BEEF-vdW predicts that GaCo2Ge (#225) has an E_f of -0.14 eV per atom.
r²SCAN gives TcBa2O4 (#139) (remark: doubtful: two programs disagree under PBEsol) an E_f of -2.52 eV per atom.
SevenNet-0 (machine-learned potential) gives ZrK2F4Br2 (#139) an E_f of -2.84 eV per atom.
GGA-PBEsol gives CdHgZn2S4 (Pm) (on the lattice of CdHgZn2Se4) a computed E_g of 0.53 eV.
PET-OMat-S (machine-learned potential) gives Ga2Cu3Pt3 (#47) an average volume per atom of 14.0 Å³/atom.
TPSS predicts that Ru3V5 (#123) has an electronic density of states near the Fermi level (within about 0.2 eV) of 1.091 states/eV per atom.
DFT-LDA predicts that orthorhombic SnTi3 has an electronic density of states near the Fermi level (within about 0.2 eV) of 0.996 states/eV per atom.
r²SCAN predicts that B2 GaNi has an average volume per atom of 11.9 Å³/atom. When it is measured, the volume is 12.09 Å³/atom (diffraction).
DFT-LDA predicts that PbMgSe2 (#122) (remark: doubtful: it includes the strain energy of another functional's geometry) has an E_f of -0.69 eV per atom.
r2SCAN+rVV10 predicts that C18H12CuS12 (#2) ((010)-plane biaxial strain: -0.75%) has an average volume per atom of 12.3 Å³/atom. Experiment gives unstrained C18H12CuS12 (P-1) a volume of 12.90 Å³/atom (293 K, diffraction).
GGA-PBEsol gives In3Ga2P2As3 (Cm) (remark: doubtful: the gap is so narrow that the bands may be inverted) a hole effective mass (harmonic mean over directions) of 0.057 mₑ.
r²SCAN predicts that AgCa2SbS4 (#65) has an average volume per atom of 22.3 Å³/atom.
mBJ predicts that SrSnO3 (Imma) (-2% biaxial strain in the (100) plane) has an electron effective mass m* of 0.38 mₑ.
HSE predicts that PbBa2Te3 (#164) has a density ρ of 5.907 g cm⁻³, a ⟨d_NN⟩ of 3.409 Å, a unit cell dimension a of 4.861 Å, a lattice constant c of 11.88 Å and an average nearest-neighbor distance at the 6-coordinate Pb site of 3.330 Å.
GGA-PBEsol gives Pd6Pt2Fe (#12) an electronic density of states near the Fermi level (within about 0.2 eV) of 1.112 states/eV per atom, a spin polarisation in the vicinity of the Fermi level of -7.80 % and a maximum site-projected spin moment of 3.340 μB.
HSE06+D3 gives C6H14N4O6 (P21/c) an average volume per atom of 8.6 Å³/atom. In the lab, C6H14N4O6 (P21/c) shows a volume of 9.17 Å³/atom (100 K, diffraction).